We ran r2SCAN on Cd2Mg2ZnSe5 [R3m] and found that its volume is 26.6 A^3/atom. We ran vdW-DF2 on 2H-SiC (uniaxial [0001] strain of -4.5%) and found that its volume is 10.7 A^3/atom. When unstrained SiC (P63mc) is measured, the volume is 10.34 Å³/atom (diffraction). We ran PET-MAD-S 1.6 (machine-learned potential) on Hf4Si3Ge [Pm] and found that its volume is 17.2 A^3/atom. We ran SCAN on SbRh3 [Pm-3m] (-1.2% (001) biaxial strain) and found that its volume is 14.8 A^3/atom.